DFT results

## Sn₄Si₃GeSe₁₂ [P1]
r²SCAN+rVV10 results
mean interatomic distance between silicon and its 4 nearest neighbouring atoms: 2.288 angstrom

## Cu₂InGaS₄ [I-42m]
M08-HX results
calculated Eg: 4.1 eV

## Li₂CdSnSeSTe₂ [Cm]
DFT-PBEsol results
remark: doubtful
conduction-band effective mass: 0.24 m_e

## SrPtGe₃ [I4mm], +2.4% axial strain in the [001] direction
WC results
atomic volume: 21 Å3/atom

## SrPd₂P₂ [I4/mmm]
SevenNet-0 (machine-learned potential) results
formation energy from the elements: -0.9 eV atom⁻¹

## Y₂GaSi [Pm]
DFT (LDA) results
atomic volume: 21 Å3/atom

## WC-type ZrS
HISS results
atomic volume: 18 Å3/atom
measured: ZrS (P4/nmm): volume 19.88 Å³/atom (diffraction)

## Sr2PtZn [Amm2]
DFT-HSE06 results
shear sound speed (polycrystalline): 1.700 km/s
Debye temperature from elastic wave velocities: 182.8 K

## InGa₃N₃As [Cm], +3% (010) biaxial strain, out-of-plane dimension fixed
HISS results
density of electronic states g(E) within roughly 0.2 eV on either side of the Fermi level: 0.027 states/eV per atom
strain-induced change in total energy: 27.78 meV/atom
mean in-plane normal stress in the tension-positive convention: 9.641 GPa

## Ta₂PtPd [Cmmm], +1% (001) biaxial strain
DFT-PBEsol results
density of electronic states g(E) within roughly 0.2 eV on either side of the Fermi level: 0.633 states/eV per atom
mean magnitude of the group velocity on the Fermi surface: 5.479 10⁵ m/s
mean in-plane normal stress in the tension-positive convention: 5.061 GPa

## LaZnSi [P6₃/mmc]
DFT-PBEsol results
bulk modulus: 84 GPa

## MnPtF₆ [R-3], +2% axial strain in the [11-20] direction
DFT-PBEsol results
total magnetic moment per atom: 0.0 μB per atom

## CuNiP [F-43m]
PET-OMat-S (machine-learned potential) results
atomic volume: 13 Å3/atom

## In5GaAs3PSb2 [P1], -2.4% biaxial strain in the (010) plane
DFT-PBEsol results
frequency of the lowest Γ-point optical mode (negative values denote imaginary frequencies): 35.93 1/cm

## Na₂AuCoO₄ [Cm], +0.75% (100) biaxial strain
WC results
total magnetic moment per atom: 0.0 μB per atom

## RuIrGa2 [P4/mmm]
DFT-r2SCAN results
atomic volume: 14 Å3/atom

## Ge₂Sn₅Si [Cmm2], -1.5% (001) biaxial strain
DFT-r2SCAN results
largest Si–ligand distance in the first coordination shell: 2.624 angstrom
lattice strain perpendicular to the (001) planes: 1.427 %

## ScZrV₂Sb₂ [I4mm]
SCAN+rVV10 results
atomic volume: 19 Å3/atom

## Ag₃SeO₄F [P-43m]
DFT-HSE06 results
atomic volume: 15 Å3/atom

## GaSc₄InN₆ [P3m1]
r²SCAN+D3(BJ)-ATM results
remark: doubtful: it includes the strain energy of another functional's geometry
formation energy from the elements: -1.5 eV atom⁻¹

## Y₆Pb₃O₂ [I4/mmm]
DFT (LDA) results
frequency of the lowest Γ-point optical mode (negative values denote imaginary frequencies): 44.33 1/cm

## MnSiO₃ [R-3]
OFR2 results
calculated Eg: 2.7 eV

## In₅P₃As₂ [Imm2]
GFN1-xTB (tight binding) results
bulk modulus: 61 GPa

## MgCd4Se3Te2 [R3m]
PET-MAD-S 1.6 (machine-learned potential) results
formation energy from the elements: -0.8 eV atom⁻¹